| Formula | Space group | Case | Theory | Remark | Result | measured |
|---|---|---|---|---|---|---|
| 9R-BaSiO3 | - | - | DFT (PBEsol) | - | volume 11.7 Å³/atom | - |
| SrTe | P6_3/mmc, hexagonal | at 1.5 GPa | r2SCAN meta-GGA | - | volume 36.7 Å³/atom | - |
| Y2H2SeS3 | Pm, monoclinic | -1.5% [010] uniaxial strain | r2SCAN+D3(BJ) | - | energy relative to the unstrained cell 1.219 meV/atom; uniaxial stress, positive in tension -1.202 GPa | - |
| W2CuAl5 | P4/mmm, tetragonal | - | PBEsol+SOC | - | density of states within about 0.2 eV of the Fermi level 0.127 states/eV per atom | - |
| ZrW2AlC2 | P63/mmc | - | BEEF-vdW | - | formation energy -0.35 eV/atom | - |
| Sb4SSeTe4 | Cm, monoclinic | - | r2SCAN+D3(BJ) | - | formation energy -0.16 eV/atom | - |
| HfPt2S6 | C2/m, monoclinic | - | HSE06+D3(BJ) | - | theoretical band gap 1.77 eV | - |
| LuScAu2O6 | P2/m, monoclinic | - | DFT (PBEsol) | - | lowest optical phonon at the zone centre (negative if imaginary) 45.59 cm⁻¹ | - |
| CdZnHg2STe3 | Amm2, orthorhombic | (001) plane strained biaxially by -0.8% | DFT (PBEsol) | - | energy relative to the unstrained cell 0.574 meV/atom; mean in-plane stress, positive in tension -0.383 GPa | - |
| Hf2Ti3N4 | P-3m1 | - | r2SCAN meta-GGA | - | density of states within about 0.2 eV of the Fermi level 0.420 states/eV per atom | - |
| CoNiGeSi3 | R3m, rhombohedral | ε = +1.6% along [0001], all other strain components zero | vdW-DF-C09 | - | theoretical band gap 0.00 eV | - |
| Cu2TlGaS4 | I-4, tetragonal | - | HSE06 hybrid DFT | - | theoretical band gap 1.06 eV | - |
| TiNbO4 | I-4m2, tetragonal | - | r2SCAN-L | - | density of states within about 0.2 eV of the Fermi level 0.527 states/eV per atom; spin polarisation near the Fermi level 75.26 %; largest spin moment on one atom 0.471 μB | - |
| NiWO4 | P-1, triclinic | - | PBEsol+DMFT | not the ground state | largest lasting moment of a d shell in the paramagnet 1.837 μB; largest instantaneous moment of a d shell 1.886 μB | - |
| hexagonal LiO | P6_3/mmc, hexagonal | (10-10) plane strained biaxially by +1.6% | PET-MAD-S 1.6 (machine-learned potential) | - | volume 8.1 Å³/atom | unstrained LiO (P63/mmc): volume 8.47 Å³/atom (diffraction) |
| AgSr2Br5 | C2/c, monoclinic | - | DFT (PBEsol) | - | volume 28.7 Å³/atom | - |
| La2NiZn | Amm2 | - | HISS | - | theoretical band gap 0.00 eV | - |
| Mn3Ge | Fm-3m | - | DFT-LDA | doubtful: it includes the strain energy of another functional's geometry | formation energy 0.33 eV/atom | - |
| Al7As2Sb5 | R3m, rhombohedral | +1% [11-20] uniaxial strain | HSE06 hybrid DFT | - | volume 27.6 Å³/atom | - |
| SrMg2As2 | P-3m1, trigonal | - | PET-MAD-S 1.6 (machine-learned potential) | - | mean lattice thermal conductivity at 300 K 7.179 W/(m K); lattice thermal conductivity across the c axis at 300 K 7.418 W/(m K); lattice thermal conductivity along the c axis at 300 K 6.702 W/(m K); mean lattice thermal conductivity at 300 K with a single isotope of each element 7.252 W/(m K) | - |
| In2AlSb3 | I-4m2 | - | DFT (PBEsol) | - | density 5.256 g/cm³; mean distance to the nearest neighbour 2.751 Å; lattice constant a 4.525 Å; lattice constant c 19.19 Å; mean distance from the Al site to its 4 nearest neighbours 2.696 Å | - |
| Ag4Sn2Se3STe2 | P1, triclinic | - | SevenNet-0+D3(BJ) (machine-learned potential) | - | transverse speed of sound in a polycrystal 0.912 km/s; elastic Debye temperature 101.2 K | - |
| Ti3WIr2 | P4/mmm, tetragonal | - | MACE-MPA-0 (machine-learned potential) | - | lowest optical phonon at the zone centre (negative if imaginary) 77.68 cm⁻¹ | - |
| CrIr3 | Pm-3m, cubic | +2% [111] uniaxial strain | optB86b-vdW | - | magnetic moment 0.31 μB/atom | - |